Simulation summary

r2SCAN+D3(BJ)-ATM run on KZn2BS3Cl2 (R32) finished: V/N = 23.0 Å³ per atom
AM05 run on Li4ZnN2 (R-3m) finished: V/N = 10.4 Å³ per atom
GGA-PBEsol run on barium zirconate (BaZrO3) (R-3c) finished: V/N = 14.6 Å³ per atom; vs experimental value: BaZrO3 (Pm-3m): volume = 14.73 Å³/atom (diffraction)
LAK run on BaCdBiH (P3m1) finished: V/N = 29.4 Å³ per atom
HSE run on NbZr2C (Cmcm) finished: V/N = 16.6 Å³ per atom
r²SCAN run on SnSSe (I41md), +1.5% uniaxial strain along [110] finished: V/N = 25.6 Å³ per atom
rVV10 run on Cd3GeI8 (R-3m) finished: V/N = 36.8 Å³ per atom
r2SCAN+SOC run on Ag2CdSiSTe3 (Cm) finished: V/N = 28.9 Å³ per atom
PBEsol+D3(BJ) run on Rb2CdF2I2 (I4/mmm), -1% biaxial strain in the (001) plane finished: V/N = 25.7 Å³ per atom
HSE12s run on HgCdSe2 (R3m) finished: V/N = 29.1 Å³ per atom
optB88-vdW run on zircon-type lutetium orthovanadate, at p = 6 GPa finished: V/N = 12.4 Å³ per atom; vs experimental value: LuVO4 (I41/amd) at ambient pressure: volume = 12.80 Å³/atom (298 K, diffraction)
MACE-MPA-0 (machine-learned potential) run on ordered Sn0.4Ge0.6S0.4Se0.6 (R3m), -1.5% uniaxial deformation along [0001] finished: V/N = 24.3 Å³ per atom
rVV10 run on Nb2CSTe (Cm) finished: V/N = 18.2 Å³ per atom
r2SCAN+D3(BJ) run on Ag2GaAl2 (P-3m1) finished: V/N = 17.6 Å³ per atom
GGA-PBEsol run on 2H-gold, +1% uniaxial deformation along [11-20] finished: V/N = 17.1 Å³ per atom; vs experimental value: unstrained Au (P63/mmc): volume = 17.77 Å³/atom (diffraction)
r²SCAN run on ordered Mg0.4Hg0.2Zn0.4Te (R3m), at p = 0.5 GPa finished: V/N = 31.6 Å³ per atom